Simulation summary

Ca₅Mn₄O₁₀ [#12]
functional: r²SCAN+U
density: 3.99 g/cm³

kuznetsovite (Hg₃(AsO₄)Cl)
functional: DFT (r2SCAN)
volume: 16.8 Å³ per atom
expt.: volume 16.45 Å³/atom (diffraction)

Np₂Tc₃Si₄ [#14]
functional: DFT (r2SCAN)
volume: 16.8 Å³ per atom

MgNiSn [P42/mnm]
functional: DFT (r2SCAN)
volume: 18.1 Å³ per atom